Cs$_3$PdH$_3$ (No. 123) by HSE06 → calculated least direct gap 2.00 eV
K$_2$AuBr$_4$ (No. 10) by HSE06 → calculated least direct gap 0.79 eV
Cs$_2$GeI$_4$ (No. 42) by HSE06 → calculated least direct gap 1.46 eV
Cs2Cu2TiS4 (P42/mcm) by HSEsol → calculated least direct gap 2.95 eV, density 4.37 g/cm³, energy above competing phases -56 meV/atom
ilmenite-type silver metaantimonate by HSE06 → calculated least direct gap 1.83 eV [measured: AgSbO3 (Fd-3m): optical gap 2.3 eV (at room temperature, by spectroscopic ellipsometry, on a polished pressed pellet)]
mercuric bromoiodide (No. 4) by HSE06 → calculated least direct gap 3.03 eV [measured: HgIBr (alloy, Cmc21): band gap 2.7 eV (approximate absorption edge from UV-vis diffuse reflectance)]
lutetium orthoaluminate (No. 62) by r2SCAN → calculated least direct gap 6.78 eV
La$_3$SbSe$_3$ (No. 5) by HSEsol → calculated least direct gap 0.85 eV, density 6.76 g/cm³
cadmium germanium nitride (No. 26) by HSEsol → calculated least direct gap 1.63 eV, density 6.95 g/cm³, energy above competing phases 82 meV/atom
BaFe2(PO4)2 (R-3) by r2SCAN+U → calculated least direct gap 2.71 eV [measured: optical gap 1.5 eV (optical spectroscopy)]
clinopyroxene MgFeSi2O6 (#15) by r2SCAN+U → calculated least direct gap 3.07 eV
ordered Na$_{0.4}$Li$_{0.6}$TaS$_2$ (No. 160) by r2SCAN → calculated least direct gap 1.65 eV